Simulation summary

- La2Rh4ZnIn5 intermetallic (Cmmm): PET-OMat-S (machine-learned potential) shear modulus (Hill average) 30.00 GPa, Young's modulus (Hill average) 81.15 GPa, highest zone-centre vibration of the computed cell 239.3 cm⁻¹, Poisson's ratio (Hill average) 0.353, longitudinal speed of sound in a polycrystal 3.917 km/s, transverse speed of sound in a polycrystal 1.869 km/s
- Hf2Nb2Cu (I4/mmm): PET-OMat-S (machine-learned potential) lowest optical phonon at the zone centre (negative if imaginary) 61.62 cm⁻¹
- BaSO3 (P21/m): DFT (PBEsol) volume 16 Å³/atom
- barium strontium indium oxide (BaSr2In4O9) (R32): SevenNet-l3i5 (machine-learned potential) formation energy -2.0 eV/atom
- Mg2Rh3In intermetallic (Cmmm): HSE06 hybrid DFT density of states within about 0.2 eV of the Fermi level 0.314 states/eV per atom, shear modulus (Hill average) 77.10 GPa, Young's modulus (Hill average) 196.2 GPa, Poisson's ratio (Hill average) 0.272, longitudinal speed of sound in a polycrystal 5.364 km/s, transverse speed of sound in a polycrystal 3.000 km/s
- indium gallium aluminum arsenide (InGaAlAs3) (P3m1): DFT (PBEsol) elastic Debye temperature 304.3 K
- Zr2CoNi intermetallic (P2_1/m), +0.5% (001) biaxial strain: HSE06 hybrid DFT calculated band gap 0.0 eV
- TaMo7 intermetallic (Cmmm): r2SCAN meta-GGA calculated band gap 0.0 eV
- Fe2Co3 (I4/mmm): HSE12 calculated band gap 0.0 eV
- ordered GeSe0.5Te0.5 (R-3m): DFT-LDA (remark: doubtful: the gap is so narrow that the bands may be crossed or inverted) calculated band gap 0.1 eV
- scandium zinc indium oxide (ScZn3InO6) (R3m): PBEsol+U (remark: doubtful) hole mass (harmonic mean over directions) 0.694 m_e
- PbSnSTe (P2/m): DFT-LDA volume 27 Å³/atom
- ordered ZnS0.5Se0.5 (I-42d), +1% (110) biaxial strain: r²SCAN+D4 calculated band gap 2.2 eV
- CaMgRb2I6 (Pm): rVV10 lowest optical phonon at the zone centre (negative if imaginary) 24.09 cm⁻¹
- Al2S2Se (C2/m): rVV10 volume 22 Å³/atom
- titanium telluride (TiTe2) (Fd-3m): DFT-LDA density of states within about 0.4 eV of the Fermi level 0.521 states/eV per atom
- niobium sulfide (Nb2S) (P4/nmm): r²SCAN+rVV10+SOC density of states within about 0.4 eV of the Fermi level 0.544 states/eV per atom
- lithium aluminum rhodium oxide (Li2AlRhO4) (P2/m): r2SCAN meta-GGA mean distance from the Al site to its 6 nearest neighbours 1.929 Å
- MgLa2Y intermetallic (P4mm): MACE-MPA-0 (machine-learned potential) bulk modulus 32 GPa
- Li2CaSe2 (P-3m1): DFT (PBEsol) elastic constant C13 24.31 GPa, elastic constant C33 80.69 GPa, elastic constant C44 32.02 GPa, Poisson's ratio (Hill average) 0.217, longitudinal speed of sound in a polycrystal 4.909 km/s, transverse speed of sound in a polycrystal 2.951 km/s
- niobium tungsten oxide (NbWO5) (Amm2), lattice parameters set to RuWO5 values: HSE06 hybrid DFT density of states within about 0.2 eV of the Fermi level 0.265 states/eV per atom
- LaPd4Zn2 intermetallic (I4/mmm): AM05 calculated band gap 0.0 eV
- Ti3Pt3GeSi2 (Imm2): WC (remark: doubtful: it includes the strain energy of another functional's geometry) formation energy -0.9 eV/atom
- IrAg7 intermetallic (Fm-3m): PET-OMat-S (machine-learned potential) volume 17 Å³/atom
- titanium indium nitride (Ti2InN) (R3m), lattice parameters set to Hf2InN values: MS-B86bl density of states within about 0.2 eV of the Fermi level 0.640 states/eV per atom, mean Fermi velocity 2.633 10⁵ m/s
- strontium iron nitride (SrFeN) (P4/nmm): HSE06 hybrid DFT (remark: doubtful: it includes the strain energy of another functional's geometry) formation energy -0.3 eV/atom
- Ge (P4_2/mnm): GFN1-xTB (tight binding) volume 27 Å³/atom [experimental value: Ge (Fd-3m): volume = 22.63 Å³/atom (diffraction)]
- AcAgOSe (P4/nmm): DFT (PBEsol) volume 20 Å³/atom
- CsRbAl2S4 (C2), -1% uniaxial strain along [010]: DFT (PBEsol) lowest optical phonon at the zone centre (negative if imaginary) 32.91 cm⁻¹, mean electronic relative permittivity 3.599, long-wavelength refractive index (mean over directions) 1.897
- Mg4Bi6O13 (Amm2): r2SCAN meta-GGA formation energy -1.7 eV/atom
- Mg2Cu3In intermetallic (Cmmm): r2SCAN meta-GGA volume 16 Å³/atom
- ordered MgSb1.5As0.5 (C2): OFR2 volume 28 Å³/atom